With DFT (LDA), we obtain for trigonal Ga3SbAs2 in P3m1 a computed energy gap between occupied and unoccupied states of 0.000 eV. Calculations on a neutral As vacancy in RbMg2AsSe in I-4m2 (under -1% of biaxial strain in the (001) plane (on the ordered crystal's own axes), 25-atom cell, from the pure elements) with DFT (PBEsol) yield a defect formation enthalpy ΔHf of 2.57 eV. Calculations on a rock-salt GdS(110) slab (5.9-Å-thick slab) with DFT (PBEsol) (remark: not the ground state) yield a specific surface energy of 1.22 J/m2. With DFT (r2SCAN), we obtain for a thin (010)-oriented layer of CrMnAs2 (thickness t ≈ 12 Å (ordered-cell indices), Fe substitution at the outermost Cr sites) a density of states within about 0.2 eV of the Fermi energy of 0.567 states/eV per atom, a spin polarisation near the Fermi level of -9.31 % and a largest local magnetic moment (spin contribution) of 2.659 Bohr magnetons. With DFT (PBE), we obtain for the (110) surface of AlSb in F-43m (8.7 Å film) (remark: doubtful: it includes the strain energy of another functional's geometry) a specific surface energy of 0.57 J/m2. With DFT (PBE), we obtain for a thin (11-20)-oriented layer of InN (roughly 7 Å in thickness, outermost In sites occupied by Sc) an E_vac − E_CBM of 2.47 eV. Calculations on monoclinic AlIn2GaTeSe3 in Cm with DFT (LDA) (remark: doubtful: it includes the strain energy of another functional's geometry) yield a ΔH_mix relative to In3GaTeSe3 (Cm) and Al3GaTeSe3 (Cm) of 10.35 meV/atom. Calculations on neutral Si on the Ge site (Si_Ge) (site 2 of 2) in rhombohedral GeSi4 in R3m (40-site supercell) with DFT (PBEsol) yield a mean radial displacement of the defect's first coordination shell (positive outward) of -0.035 Å and a largest displacement of a host atom of 0.042 Å. Calculations on hexagonal Mg3ZnTe4 in P63mc with DFT (PBE) yield a volume of 33.2 Å3/atom. Calculations on Al2AsBi in R3m with DFT (PBE) yield a volume of 28.1 Å3/atom. With PBE+D3(BJ), we obtain for a neutral P vacancy (3-fold site) in AlB3N2P2 in Cm (32-atom cell) (remark: doubtful) a total magnetization of the cell of 0.403 Bohr magnetons and a largest local magnetic moment (spin contribution) of 0.018 Bohr magnetons. With DFT (PBEsol), we obtain for monoclinic Sn2GeSiO8 in Pm a volume of 10.4 Å3/atom. Measurements on CoSbS (Pmn21) find a volume of 17.15 Å³/atom (diffraction). With MACE-MPA-0 (machine-learned potential), we obtain for costibite CoSbS in Pmn21 a volume of 17.1 Å3/atom. With DFT (PBE), we obtain for a neutral C vacancy in TiHfCN in R3m (64-atom cell, from the pure elements) (remark: doubtful) a defect formation enthalpy ΔHf of 1.58 eV. With r²SCAN+D3(BJ), we obtain for monoclinic ZrSn2S3Se3 in Cm an enthalpy of formation of -0.87 eV per atom. With DFT (r2SCAN), we obtain for an atomically thin sheet of monoclinic PbSnO2 in P21/m (2-layer stack) an E_vac − E_VBM of 4.35 eV.